InGaPAs [Pmm2], -0.75% biaxial strain in the (001) plane | MACE-MPA-0+D3(BJ) (machine-learned potential) | lowest zone-center optical phonon frequency (negative if imaginary): 66.81 cm⁻¹
dolomite-type CdMgC2O6 [R-3, No. 148], +1.8% [1-100]/[0001] shear strain | PBE | calculated direct gap Eg,dir: 4.315 eV
Mn2SeTe [P-6m2, No. 187], biaxially strained by +1% in the (11-20) plane, cell otherwise fixed | BLYP | magnetization M: 0.00 Bohr magnetons per atom
antiperovskite InSc3C | MS2 (remark: doubtful) | N(E) within ~0.2 eV of EF: 0.106 states/eV per atom
Sb2SeTe2 [C2/m, No. 12], (001) plane strained biaxially by +1.5% | PBEsol | lattice parameter along the a axis: 20.12 Å | cell length b: 4.251 Å | length of lattice vector c: 7.170 Å | crystal density: 6.330 g/cm^3 | average nearest-neighbour interatomic distance: 2.891 Å | shortest Te–X distance (X in the first shell): 2.984 Å
Mo7WN8 [Cm, No. 8] | MACE-MPA-0 (machine-learned potential) (remark: doubtful) | V/N: 9.9 Å³ per atom
FeSi-type SnRh, +0.5% strain applied along the [110] axis | r2SCAN | E_strain: 0.191 meV/atom | stress along the uniaxial loading direction (positive for tension): 0.818 GPa
SnGe2SiO8 [Imm2], at 12 GPa | vdW-DF-C09 | harmonic mean of the directional hole effective masses: 1.275 m_e
cubic PtBaAs | PBEsol | formation energy from the elements: -0.98 eV/atom
TiHfSr2O6 [Amm2, No. 38] | rVV10 (remark: doubtful) | electron effective mass m*: 2.10 m_e
NaMoCs2F6 [Fm-3m, No. 225] | r2SCAN | V/N: 17.2 Å³ per atom
β-InSe [P63/mmc] | PBE+D3(BJ) (remark: without LO-TO splitting) | ω_max(Γ): 225 cm⁻¹; vs experimental value: highest zone-centre phonon = 227 cm⁻¹ (micro-Raman at room temperature)
Ni4PdPtFe2 [Amm2, No. 38], -0.5% strain applied along the [001] axis | EAM (force field) | E_strain: 0.075 meV/atom | stress along the uniaxial loading direction (positive for tension): -0.376 GPa
SiO2 (silicon dioxide) [C2/c, No. 15], -2.25% strain applied along the [100] axis | PBEsol | V/N: 15.5 Å³ per atom; vs experimental value: unstrained SiO2 (P3121): volume = 12.62 Å³/atom (diffraction)
GeSi3O8 [Imm2, No. 44] | MACE-MPA-0 (machine-learned potential) | V/N: 8.5 Å³ per atom
WMoS2Se2 [P3m1], +1.2% biaxial strain in the (0001) plane | GFN1-xTB (tight binding) (remark: without LO-TO splitting) | ω_max(Γ): 413 cm⁻¹
Ge8Si7C [Cm], -2.4% uniaxial strain along [001] | LDA | N(E) within ~0.4 eV of EF: 0.084 states/eV per atom | E_strain: 4.708 meV/atom | stress along the uniaxial loading direction (positive for tension): -3.172 GPa
WNbTe4, free-standing 2D crystal, strained +3% along both in-plane axes | PBE | lowest zone-center optical phonon frequency (negative if imaginary): 66.00 cm⁻¹
CuFeTa2O7 [C2] | TPSS | maximum spin magnetic moment on a single atom: 3.905 μB
Al2GaB3N6 [Cm, No. 8], +0.75% strain applied along the [010] axis | vdW-DF-C09 | electron effective mass m*: 0.55 m_e
Pb2AlGaMn2 [P4mm, No. 99] | LDA | calculated VBM–CBM gap: 0.00 eV
GaAlO3 [R3c, No. 161], biaxially strained by +3.6% in the (0001) plane, cell otherwise fixed | PBE | electron effective mass m*: 0.27 m_e
YTaO2S2 [R-3m] | LDA (remark: doubtful) | N(E) within ~0.2 eV of EF: 0.117 states/eV per atom
SnSiO4 [Cmmm] | PBEsol | lowest zone-center optical phonon frequency (negative if imaginary): 134.9 cm⁻¹ | ε∞ (isotropic average): 4.078
In2TeSe, free-standing 2D crystal, uniaxial ΔL/L0 = +1% along the in-plane direction orthogonal to a shortest lattice vector | PBEsol (remark: without LO-TO splitting) | ω_max(Γ): 211 cm⁻¹
AgLiF2 [Cm, No. 8], -1.6% strain applied along the [100] axis | PET-MAD-S 1.6 (machine-learned potential) | V/N: 11.6 Å³ per atom
4H-carborundum, biaxially strained by -2.4% in the (0001) plane, cell otherwise fixed | HSE06@PBE | calculated VBM–CBM gap: 3.03 eV; vs experimental value: unstrained SiC (4H, P63mc): band gap = 3.2 eV (298 K)
CdPbTe2 [P4/mmm, No. 123], 1.5 GPa | SCAN | N(E) within ~0.2 eV of EF: 0.195 states/eV per atom | Fermi velocity averaged over the Fermi surface: 5.625 10⁵ m/s
Mo2Ba3O7 [I4/mmm, No. 139] | PET-OMAD-S (machine-learned potential) (remark: without LO-TO splitting) | ω_max(Γ): 550 cm⁻¹
CaSO4 (calcium sulphate) [F-43m, No. 216] | SevenNet-0 (machine-learned potential) | formation energy from the elements: -2.14 eV/atom; vs experimental value: CaSO4 (Cmcm): formation enthalpy = -1425.2 kJ/mol (single crystal, 298 K)
RuCoSi2 [P21], -2% biaxial strain in the (001) plane | PBEsol | lattice parameter along the a axis: 4.469 Å | cell length b: 4.469 Å | length of lattice vector c: 4.661 Å | crystal density: 7.712 g/cm^3 | average nearest-neighbour interatomic distance: 2.314 Å | shortest Co–X distance (X in the first shell): 2.308 Å
SiAl6 [C2/m, No. 12] | PBEsol | V/N: 15.8 Å³ per atom